{"formula": "Nb7Rh", "sg": "R-3m, #166", "case": "neutral antisite Rh on the Nb sublattice (Rh_Nb) (site 1 of 3), cell size N_atoms = 32", "xc": "r2SCAN", "average outward relaxation of the first-neighbor shell around the defect [angstrom]": -0.010, "maximum atomic displacement in the host lattice [angstrom]": 0.076}
{"formula": "KCaBiI6", "sg": "P312, #149", "xc": "PET-OMAD-S (machine-learned potential)", "minimum optical phonon frequency ω_min at the Γ point (imaginary modes negative) [cm-1]": 27.19}
{"formula": "SiBi3O7", "sg": "P63, #173", "case": "neutral O vacancy (V_O) (1-fold site), cell size N_atoms = 44", "xc": "r2SCAN", "average outward relaxation of the first-neighbor shell around the defect [angstrom]": 0.427, "maximum atomic displacement in the host lattice [angstrom]": 0.427}
{"formula": "HfPo", "sg": "P63/mmc, #194", "measured": "volume = 23.95 Å³/atom (diffraction)", "xc": "r2SCAN", "cell volume per atom [Å³ per atom]": 25.4}